Ni2CoFe(110) (space group P4mm, No. 99), 6.9-Å-thick slab / MEAM (force field) / surface energy 2.06 J/m2
WSSe (space group P3m1, No. 156), As_Se (site 2 of 4), 8.33% As-doped / DFT (LDA) / calculated widest gap near the Fermi level 0.338 eV / calculated gap between filled and empty levels 0.000 eV; vs measured: WSSe (P3m1): optical gap 1.84 eV (film, 1 layer, photoluminescence band centre)
WRuO5 (space group Amm2, No. 38), N_O (next to 2 W), 5% N-doped / DFT (PBEsol) / lattice constant a 3.742 Å / lattice constant b 3.893 Å / lattice constant c 12.34 Å / mean distance from the doped site to its 2 nearest neighbours 1.829 Å / change in volume per atom 0.184 %
K3CsSe6 (space group Cm, No. 8) / PET-MAD-S 1.6 (machine-learned potential) / transverse speed of sound in a polycrystal 1.587 km/s / elastic Debye temperature 163.4 K